First-principles data

## GaAl2N2P in Cm
MS2 results
density of states within about 0.4 eV of the Fermi level: 0.070 states/eV per atom

## SrZn$_{2}$ in Imma, orthorhombic, on the lattice of SrAl2
r²SCAN results
density of states within about 0.4 eV of the Fermi level: 0.620 states/eV per atom
resistivity times mean free path, ρλ (mean over directions): 21.08 10⁻¹⁶ Ω m²

## Ga$_{3}$N$_{2}$As in P3m1, trigonal, +1% biaxial strain in the (10-10) plane
mBEEF results
density of states within about 0.4 eV of the Fermi level: 0.086 states/eV per atom

## Ti$_{6}$InBi in P$\bar{6}$m2, hexagonal
LDA results
density of states within about 0.4 eV of the Fermi level: 1.357 states/eV per atom

## VTaO$_{4}$ in I4$_{1}$md, tetragonal
WC results
density of states within about 0.4 eV of the Fermi level: 0.383 states/eV per atom
spin polarisation near the Fermi level: 99.02 %
largest spin moment on one atom: 1.646 μB

## AgSnSb in Ima2, orthorhombic
HSE results
remark: doubtful: the k-mesh, or the interpolation on it, may be too coarse
density of states within about 0.4 eV of the Fermi level: 0.398 states/eV per atom
highest zone-centre vibration of the computed cell: 147.2 cm⁻¹

## SrCaLa$_{4}$C$_{2}$Sn$_{2}$ in I4/mmm, tetragonal
LDA (VWN) results
density of states within about 0.4 eV of the Fermi level: 0.375 states/eV per atom

## Mg$_{3}$MnFe$_{2}$Pt$_{6}$ in Cmmm, orthorhombic
GGA-PBEsol results
remark: not the ground state; doubtful: it relaxed to a cell whose proportions differ from the given one's by over 8%
density of states within about 0.4 eV of the Fermi level: 0.585 states/eV per atom
spin polarisation near the Fermi level: -26.81 %
shear modulus (Hill average): 74.95 GPa
Young's modulus (Hill average): 195.1 GPa
highest zone-centre vibration of the computed cell: 329.6 cm⁻¹
largest spin moment on one atom: 3.621 μB

## gamma′-Co$_{4}$N
r²SCAN+rVV10 results
density of states within about 0.4 eV of the Fermi level: 0.864 states/eV per atom
spin polarisation near the Fermi level: -78.75 %
largest spin moment on one atom: 2.104 μB
measured: Co4N (Pm-3m): ordered moment = 1.43 μB (film, for Co, 300 K, XMCD)

## Ca$_{2}$Os$_{2}$SiGeC in Cm, monoclinic
GGA-PBEsol results
density of states within about 0.4 eV of the Fermi level: 0.360 states/eV per atom
shear modulus (Hill average): 60.08 GPa
Young's modulus (Hill average): 151.1 GPa
highest zone-centre vibration of the computed cell: 940.0 cm⁻¹
energy of mixing from Ca2Os2Ge2C and Ca2Os2Si2C in the C2/m structure: -1.702 meV/atom
Poisson's ratio (Hill average): 0.257

## In3N2P in P3m1, +1% uniaxial strain along [11-20]
r²SCAN+D4 results
density of states within about 0.4 eV of the Fermi level: 0.063 states/eV per atom
energy relative to the unstrained cell: 0.630 meV/atom
uniaxial stress, positive in tension: 1.109 GPa

## Hf$_{3}$MoSe$_{5}$Te$_{3}$ in P3m1, trigonal
MS2 results
density of states within about 0.4 eV of the Fermi level: 0.389 states/eV per atom

## Ti$_{4}$NbS$_{5}$Se$_{5}$ in P3m1, trigonal
r²SCAN+rVV10 results
density of states within about 0.4 eV of the Fermi level: 0.351 states/eV per atom

## CrSb$_{2}$ in I4/mcm, tetragonal
GGA-PBEsol results
density of states within about 0.4 eV of the Fermi level: 0.679 states/eV per atom
spin polarisation near the Fermi level: 19.65 %
largest spin moment on one atom: 2.055 μB
measured: CrSb2 (orthorhombic marcasite, Pnnm): ordered moment = 1.9 μB (for Cr, neutron diffraction)

## Ca$_{2}$Cd$_{2}$SiGe in Imma, orthorhombic
HISS+SOC results
remark: doubtful
density of states within about 0.4 eV of the Fermi level: 0.114 states/eV per atom

## Mn6Se4TeS in Cm
LDA results
density of states within about 0.4 eV of the Fermi level: 0.421 states/eV per atom
spin polarisation near the Fermi level: -75.21 %
largest spin moment on one atom: 4.846 μB

## ZrV$_{2}$N$_{3}$ in P4/nmm, tetragonal, on the lattice of ZrTi2N3
rev-vdW-DF2 results
density of states within about 0.4 eV of the Fermi level: 0.768 states/eV per atom

## ZrTi$_{2}$N$_{3}$ in P$\bar{6}$m2, hexagonal
r²SCAN+SOC results
density of states within about 0.4 eV of the Fermi level: 0.339 states/eV per atom

## Ir$_{10}$NiAg in I4/mmm, tetragonal
HSEsol results
density of states within about 0.4 eV of the Fermi level: 0.679 states/eV per atom
energy of mixing from Ir5Ni and Ir5Ag in the P4/mmm structure: 43.17 meV/atom

## CrAu4 in C2/m
GGA-PBEsol results
density of states within about 0.4 eV of the Fermi level: 0.482 states/eV per atom
largest spin moment on one atom: 3.546 μB
measured: CrAu4 (Au4X structure, I4/m): ordered moment = 3.2 μB (for Cr, literature magnetic measurement)

## TiNb$_{5}$N$_{6}$ in P$\bar{6}$2m, hexagonal
HSEsol results
density of states within about 0.4 eV of the Fermi level: 0.229 states/eV per atom

## Mo$_{2}$O$_{3}$ in R$\bar{3}$c, rhombohedral
HSE results
density of states within about 0.4 eV of the Fermi level: 0.111 states/eV per atom

## CaSc$_{2}$In$_{3}$ in P2/m, monoclinic
LDA results
density of states within about 0.4 eV of the Fermi level: 0.831 states/eV per atom

## Zn3CuO4 in Pm-3m
r²SCAN+D3(BJ) results
density of states within about 0.4 eV of the Fermi level: 0.181 states/eV per atom
highest zone-centre vibration of the computed cell: 482.4 cm⁻¹

## zinc-blende InBi
LAK results
density of states within about 0.4 eV of the Fermi level: 0.080 states/eV per atom

## TiSn3Se8 in P2/m, +3.6% uniaxial strain along [100]
TASK results
density of states within about 0.4 eV of the Fermi level: 0.174 states/eV per atom

## Sc4PdPt3Zn2 in Cm
GGA-PBEsol results
density of states within about 0.4 eV of the Fermi level: 0.638 states/eV per atom
shear modulus (Hill average): 44.65 GPa
Young's modulus (Hill average): 120.5 GPa
highest zone-centre vibration of the computed cell: 271.1 cm⁻¹
energy of mixing from Sc2Pd2Zn and Sc2Pt2Zn in the Immm structure: -3.94 meV/atom
Poisson's ratio (Hill average): 0.349

## Mo2CuAl9 in P312
r²SCAN results
density of states within about 0.4 eV of the Fermi level: 0.452 states/eV per atom

## Ba4ZnCd in P2/m
WC results
remark: doubtful: it relaxed to a cell whose proportions differ from the given one's by over 8%
density of states within about 0.4 eV of the Fermi level: 0.893 states/eV per atom

## Ti2TaNbCu8 in C2/m, monoclinic
WC results
density of states within about 0.4 eV of the Fermi level: 0.454 states/eV per atom

## MnFe$_{3}$ in Pm$\bar{3}$n, cubic
GGA-PBEsol results
remark: doubtful
density of states within about 0.4 eV of the Fermi level: 1.153 states/eV per atom
spin polarisation near the Fermi level: -31.39 %
shear modulus (Hill average): 117.6 GPa
Young's modulus (Hill average): 291.2 GPa
elastic constant C11: 441.4 GPa
elastic constant C12: 57.26 GPa

## Mg$_{2}$Pt$_{2}$Ga in C2/m, monoclinic
HSEsol results
density of states within about 0.4 eV of the Fermi level: 0.267 states/eV per atom